At the PET-MAD-S 1.6 (machine-learned potential) level, Ga3Al3NAs5 (Pm) (+1.2% uniaxial strain parallel to [001]) shows a cell volume per atom of 20.5 Å³/atom.

At the optB88-vdW level, WSSe (R3m) shows a cell volume per atom of 19.7 Å³/atom.

According to DFT-PBE, Zr3Si3N8 (R-3m) has a me* of 0.52 mₑ.

According to AM05, ideal β-cristobalite GeO2 (Fd-3m) (+2% biaxial strain in the (110) plane) has a strain-induced change in total energy of 8.492 meV atom⁻¹ and a mean in-plane stress σ∥ (positive = tensile) of 3.170 GPa.

At the DFT-PBEsol level, an atomically thin sheet of Pb2NBr shows an E_vac − E_CBM of 4.77 eV.

At the PET-MAD-S 1.6 (machine-learned potential) level, ordered Si1.5Ge0.5C (Cmc21) shows a ΔHf of 0.13 eV per atom.

According to DFT-PBE, NiAs-type manganese(II) oxide (P63/mmc) has a total magnetic moment per atom of 0.00 Bohr magnetons per atom.

According to DFT (r2SCAN), MoFeCo2P2 (P-62m) (remark: doubtful) has a ΔHf of -0.50 eV per atom.

According to PET-OMat-S (machine-learned potential), Th2Sn3Bi3 (R-3m) (-1.5% uniaxial strain parallel to [0001]) has a cell volume per atom of 28.9 Å³/atom.

At the DFT-PBEsol level, TaNbW2Mo2 (Amm2) shows a unit-cell parameter a of 3.175 Å, a lattice parameter b of 4.521 Å, a lattice parameter c of 13.46 Å, a ρ_calc of 14.32 g/cm3, an average nearest-neighbor distance ⟨dNN⟩ of 2.715 Å and a shortest center-to-vertex distance in the Mo coordination polyhedron of 2.692 Å.

At the DFT-PBEsol level, In2MgHfSe4 (P-3m1) shows a ΔHf of -0.68 eV per atom.

At the r2SCAN+rVV10 level, Sn3Pb3C4Ge2 (P3m1) shows a ρ_calc of 7.588 g/cm3, an average nearest-neighbor distance ⟨dNN⟩ of 2.291 Å, a unit-cell parameter a of 3.660 Å, a lattice parameter c of 22.09 Å and an average Pb-site bond length (first coordination sphere) of 2.278 Å.

According to DFT-PBE, alpha-germanium telluride has an orientationally averaged effective hole mass (harmonic average) of 0.222 mₑ. In the lab, it shows a hole mass of 0.3 m_e (2e+20 carriers per cm³, density-of-states).

At the PW91 level, TaNbCN (Cm) (Cm ordered phase, 62% dissimilar pairs) (remark: doubtful: it includes the strain energy of another functional's geometry) shows a ΔHf of -0.87 eV per atom.

According to DFT-PBE, titanium dioxide (P42/nmc) (lattice fixed to that of HfO2) has a calculated minimum direct band gap of 2.083 eV. Experiment gives unstrained TiO2 (anatase, I41/amd) a smallest direct gap of 3.98 eV (experiment quoted from earlier work).

At the LAK level, Li2TaNbO6 (Pmm2) shows a me* of 0.61 mₑ.

According to DFT-PBE, GaAlO3 (R3m) (under biaxial strain of +1.6% in the (11-20) plane) has a calculated bandgap energy of 2.67 eV. In experiments on GaAlO3 (alloy, R-3c), the band gap is 6.45 eV (film, XPS energy-loss onset).

According to DFT-PBEsol, Nb2S5 (I4/mmm) (at 4 GPa) has a cell volume per atom of 30.8 Å³/atom.

At the DFT-PBE level, Mn2PdZn (P4/mmm) shows a cell volume per atom of 14.6 Å³/atom.

According to SCAN, SiGe (Pmma) (at 1.5 GPa) has a lowest ω_opt(Γ) (< 0 if imaginary) of 113.5 cm⁻¹.

According to DFT-PBE, Cu5AuSn2 (Amm2) has a ΔHf of 0.02 eV per atom.

At the DFT (r2SCAN) level, ZrMoN2 (R-3m) shows an electronic DOS in a window of about ±0.2 eV centered on the Fermi energy of 0.513 states/eV per atom and an avg. Fermi velocity vF of 4.845 10⁵ m/s.

According to DFT-PBE, Co3Bi2Te2 (C2/m) has a Te-site bond length averaged over the 3 nearest neighbours of 2.494 Å.

According to DFT-PBEsol, Sn3ZnO4 (P4mm) has a calculated bandgap energy of 0.94 eV.

According to DFT-PBE, Pt3Cd3SnSb (Pm) (under biaxial strain of +2% in the (100) plane) (remark: doubtful) has an electronic DOS in a window of about ±0.2 eV centered on the Fermi energy of 0.310 states/eV per atom.

According to DFT (r2SCAN), elpasolite Rb2NaScF6 has a cell volume per atom of 15.7 Å³/atom.

At the revPBE level, Ni3Te2 (P21/m) shows an electronic DOS in a window of about ±0.2 eV centered on the Fermi energy of 0.993 states/eV per atom.

According to PBE+D3(BJ), ordered MoS0.75Te1.25 (Pm) has a shortest center-to-vertex distance in the Mo coordination polyhedron of 2.386 Å and a distance from Mo to its farthest first-shell neighbor of 2.727 Å.

At the DFT (r2SCAN) level, ScInGa2O6 (R3) shows a cell volume per atom of 10.9 Å³/atom.

At the PBE0 level, ordered AlP0.5As0.5 (Cm) shows a calculated bandgap energy of 2.82 eV.

At the MACE-MPA-0 (machine-learned potential) level, Li2ZnO4 (I41/amd) (remark: doubtful; without LO-TO splitting) shows a maximum zone-center phonon frequency (no LO-TO splitting) of 497 cm⁻¹.

According to Stillinger-Weber (force field), ZnHg3S4 (Cm) has a K0 of 68 GPa.